Simulation summary

According to r²SCAN+rVV10, a (110) slab of InTe (C2/m) (thickness t = 8.3 Å) has a VBM depth below vacuum of 5.39 eV.

At the HSE06@PBE level, a (010) slab of SiO2 (Cc) (thickness t = 4.4 Å) shows a VBM depth below vacuum of 9.66 eV. In experiments on SiO2 (amorphous), the ionisation energy is 9.4 eV.

According to DFT (PBE), a (100) slab of rutile HfO2 (thickness t = 4.9 Å) has a VBM depth below vacuum of 7.66 eV.

At the DFT (PBEsol) level, a (010) slab of SrSO3 (P2_1/m) (thickness t = 15.7 Å) shows a VBM depth below vacuum of 5.86 eV.

According to HSE06@PBE, a (010) slab of GaAl2P2As (Imm2) (thickness t = 17.8 Å) has a VBM depth below vacuum of 5.74 eV.

At the LAK level, a 2D form of GeSb2STe3 (R3m) (2-layer slab) (remark: doubtful) shows a VBM depth below vacuum of 4.39 eV.

According to WC, a (10-10) slab of wurtzite BP (thickness t = 13.8 Å) has a VBM depth below vacuum of 4.76 eV.

According to DFT-LDA, a 2D form of CdBiO2Cl (P2_1/m) (1 monolayer) has a VBM depth below vacuum of 7.14 eV.

According to DFT (PBEsol), a 2D form of ordered PtSe0.75S1.25 (remark: doubtful) has a VBM depth below vacuum of 5.91 eV.

According to rev-vdW-DF2, a 2D form of PbBi2Te4 (R3m) (1 monolayer) (remark: doubtful) has a VBM depth below vacuum of 5.62 eV.

According to WC, a (0001) slab of α-quartz GeO2 (thickness t = 5.6 Å) has a VBM depth below vacuum of 8.12 eV.

According to DFT (PBEsol), the (001) surface of alpha-Sn (Fd-3m) (10.0 Å film, hydrogen-capped) has a VBM depth below vacuum of 4.86 eV.

According to DFT (PBE), a (11-20) slab of ZrSiC2 (P6_3mc) (thickness t = 6.7 Å) has a VBM depth below vacuum of 3.54 eV.

According to DFT (PBE), a (100) slab of MgCd2Zn3O6 (C2) (thickness t = 10.1 Å) has a VBM depth below vacuum of 5.72 eV.

According to HSE06 hybrid DFT, a (110) slab of PbSnTe2 (P4/mmm) (thickness t = 6.4 Å) has a VBM depth below vacuum of 4.48 eV.

According to HSE06@PBE, a (001) slab of InCl (Cmcm) (thickness t = 9.0 Å) has a VBM depth below vacuum of 5.64 eV.

At the r2SCAN meta-GGA level, a (110) slab of YScN2 (P4/mmm) (thickness t = 7.0 Å) shows a VBM depth below vacuum of 3.23 eV.

According to rSCAN, the (311) surface of Na2Te (Fm-3m) (8.7 Å film) has a VBM depth below vacuum of 4.08 eV.

At the PW91 level, a (001) slab of rock-salt CaS (thickness t = 14.1 Å) shows a VBM depth below vacuum of 4.91 eV.

According to DFT (PBEsol), a (001) slab of AlN (Fm-3m) (thickness t = 6.1 Å) has a VBM depth below vacuum of 4.95 eV. In experiments on AlN (P63mc), the ionisation energy is 9.5 eV (air-exposed epitaxial film, unchanged after sputter and anneal, synchrotron ARUPS).

At the HSE06 hybrid DFT level, a 2D form of ordered MoSe0.5Te1.5 (Pmn2_1) (1 monolayer) (remark: doubtful) shows a VBM depth below vacuum of 5.14 eV.

According to HSE06 hybrid DFT, a (110) slab of HfSiO4 (F-43m) (thickness t = 11.7 Å) has a VBM depth below vacuum of 6.37 eV.

According to r²SCAN+D4, a (110) slab of ordered Mg0.5Zn0.5O (P4/mmm) (thickness t = 12.7 Å) has a VBM depth below vacuum of 4.59 eV.

According to DFT (PBEsol), a (100) slab of ordered PbS0.5Se0.5 (Pmn2_1) (thickness t = 4.3 Å) has a VBM depth below vacuum of 4.84 eV.

According to r²SCAN+rVV10, a (11-20) slab of ordered In0.5Al0.5P (R3m) (thickness t = 6.0 Å) has a VBM depth below vacuum of 5.70 eV.

At the DFT (PBEsol) level, a (010) slab of monoclinic LaNbO4 (thickness t = 5.7 Å) shows a VBM depth below vacuum of 6.84 eV.

At the r2SCAN meta-GGA level, the (001) surface of orthorhombic ZnSb (Pbca) (8.1 Å film) shows a VBM depth below vacuum of 4.81 eV.

At the DFT-LDA level, a (11-20) slab of ordered In0.6Al0.4P0.8As0.2 (R3m) (thickness t = 8.1 Å) shows a VBM depth below vacuum of 5.55 eV.

At the PBE0 level, a (100) slab of ordered Zr0.25Ti0.75O2 (Cmmm) (thickness t = 9.9 Å) shows a VBM depth below vacuum of 8.83 eV.

According to DFT (PBEsol), the (11-20) surface of GaAl2Sb3 (P3m1) (4.4 Å film) has a VBM depth below vacuum of 5.04 eV.

At the PBE0@PBE level, the (110) surface of zinc-blende ZnS (F-43m) (7.6 Å film) shows a VBM depth below vacuum of 7.28 eV. When it is measured, the ionisation energy is 7.5 eV ((110) face, photoemission).

According to HSE06@PBE, a 2D form of ZrSn2S6 (C2/m) (1 monolayer) has a VBM depth below vacuum of 7.20 eV.